DFT results

Calculations on HfTi3Si8 (hafnium titanium silicide) (Amm2, orthorhombic) with DFT-r2SCAN yield a volume of 14.7 Å³/atom. Calculations on Li2FeO3 (lithium iron oxide) (C2/m, monoclinic) (-2% biaxial strain in the (001) plane) with DFT-PBEsol yield a volume of 7.7 Å³/atom. Calculations on ZrTiPt2Si4 (zirconium titanium platinum silicide) (Pm, monoclinic) (+0.75% biaxial strain in the (010) plane) with DFT-PBE yield a volume of 15.4 Å³/atom. With rev-vdW-DF2, we obtain for Sn4C3Ge (P3m1, trigonal) a volume of 19.0 Å³/atom. Calculations on TiO2 (titanium oxide) (I4/m, tetragonal) with SevenNet-0 (machine-learned potential) yield a volume of 12.2 Å³/atom. Measurements on TiO2 (P42/mnm) find a volume of 10.39 Å³/atom (300 K, diffraction). Calculations on LiHgC12 (lithium mercury carbide) (P6/mmm, hexagonal) with RPBE (remark: doubtful: it relaxed to a cell whose proportions differ from the given one's by over 8%) yield a volume of 15.5 Å³/atom. With MACE-MPA-0 (machine-learned potential), we obtain for delta-WN a volume of 9.8 Å³/atom. When it is measured, the volume is 10.23 Å³/atom (diffraction). Calculations on In2AlN3 (indium aluminum nitride) (Cmc2_1, orthorhombic) (-3% uniaxial strain along [010]) with RPBE yield a volume of 14.2 Å³/atom.